DFT results

| compound | symmetry | functional | remark | result | lab value |
|---|---|---|---|---|---|
| Fd-3m Mg2GeO4(110) on P-43m Cu3TaSe4(110) | - | r²SCAN+rVV10 with HSE06 band edges | - | valence offset (film less substrate) -2.41 eV; conduction offset (film less substrate) 0.444 eV | - |
| R-3c NaNO3(10-14) on P63mc GaN(10-10), fit 2 | - | r²SCAN+rVV10 | - | work of separation 0.840 J/m²; shortest distance across 2.06 Å; interface dipole -0.784 eV | - |
| monoclinic CoGe | C2/m | r2SCAN | - | work of adhesion to Zn(0001) by r2SCAN 1.70 J/m²; energy of the interface with Zn(0001) by r2SCAN 0.39 J/m²; wetting ratio with Zn(0001) by r2SCAN 2.178 | - |
| C49 HfSi2 | Cmcm | r2SCAN | - | volume 16.2 Å³/atom | volume = 16.23 Å³/atom (diffraction) |
| HfSiO4(100)/GaSb(110) stack | - | r²SCAN+rVV10 with HSE06 band edges | - | valence offset (film less substrate) -4.60 eV; conduction offset (film less substrate) 2.07 eV | - |
| PbWO4(001) (scheelite structure)/Pd(111) interface | - | r²SCAN+rVV10 | - | spacing 2.16 Å | - |
| P63/m Nb3Se4(10-10) on P4/nmm Ba2OTe(001) | - | r²SCAN+rVV10 with HSE06 band edges | this method failed a lab check: a barrier's change between two metals on one substrate | electron barrier 0.502 eV; hole barrier 1.91 eV | - |
| Pnma NiGe(101) on P42/mnm TiO2(110) | - | r²SCAN+rVV10 with HSE06 band edges | this method failed a lab check: a barrier's change between two metals on one substrate | electron barrier 0.448 eV; hole barrier 2.93 eV | - |